delafossite CuCoO2 (R-3m): calculated and measured properties

Lattice constant c
- calculated, DFT-PBEsol: 16.84 Å
- calculated, DFT-r2SCAN: 16.93 Å
- expt.: 17.154 Å (diffraction)

Volume
- calculated, DFT-HSE06: 9.81 Å³/atom
- calculated, DFT-PBEsol: 9.661 Å³/atom
- calculated, PET-OMAD-S (machine-learned potential): 9.631 Å³/atom
- calculated, DFT-PBE: 10.11 Å³/atom
- calculated, vdW-DF-cx: 9.762 Å³/atom
- calculated, SG4: 9.655 Å³/atom
- calculated, vdW-DF3-opt2: 9.837 Å³/atom
- calculated, SevenNet-0 (machine-learned potential): 11.24 Å³/atom
- calculated, SevenNet-l3i5 (machine-learned potential): 11.17 Å³/atom
- calculated, DFT-r2SCAN: 9.77 Å³/atom
- calculated, r²SCAN+U: 9.81 Å³/atom
- calculated, r²SCAN+U+rVV10: 9.72 Å³/atom
- calculated, r²SCANh: 9.72 Å³/atom
- expt.: 10.05 Å³/atom (diffraction)

Lattice constant a
- calculated, DFT-r2SCAN: 2.835 Å
- calculated, DFT-PBEsol: 2.82 Å
- expt.: 2.85 Å (3-layer polytype, powder)
- expt.: 2.849 Å (3-layer polytype, powder)
- expt.: 2.849 Å (diffraction)